Computed values

MACE-MPA-0 (machine-learned potential) run on CdAuSb [P4/nmm] finished: volume = 26 Å³/atom
r2SCAN run on CuAu-ordered GaAlN2, -1% [001] uniaxial strain finished: volume = 11 Å³/atom
PBE run on Y2CrMnO6 [P-6m2], -2.4% (10-10) biaxial strain finished: magnetic moment = 0.7 μB/atom
rSCAN run on ZB GaAs, +1.6% [110] uniaxial strain finished: volume = 23 Å³/atom [observed: unstrained GaAs (F-43m): volume 22.59 Å³/atom (diffraction)]